DFT results

ordered K0.5Rb0.5UO3 [Fm-3m] by LDA+U => max. atomic spin moment ms 0.851 μ_B
(0001) trimanganese dinitride surface [R-3c], 6.8 Å thick by PBEsol (remark: doubtful: two programs disagree under PBEsol) => max. atomic spin moment ms 1.857 μ_B
Co3CuN [Pm-3m] by HSE12s => max. atomic spin moment ms 2.082 μ_B
(010) dicalcium manganate surface [Pbam], 13.9 Å thick by r2SCAN+rVV10 => max. atomic spin moment ms 2.684 μ_B
VMoO5 [P4/n] by HSE06 (remark: doubtful) => max. atomic spin moment ms 0.979 μ_B; vs experimental value: ordered moment = 0.41 μB (for V, 2 K, neutron powder diffraction)
(11-20) SrFeO6I surface [P312], 10.4 Å thick by r2SCAN (remark: not the ground state; doubtful: two programs disagree under PBEsol) => max. atomic spin moment ms 3.033 μ_B
Ruddlesden-Popper SrSm2Al2O7 by HSE12s => max. atomic spin moment ms 4.955 μ_B
NbCr2Se2S4 [Cm] by HSE06 => max. atomic spin moment ms 3.033 μ_B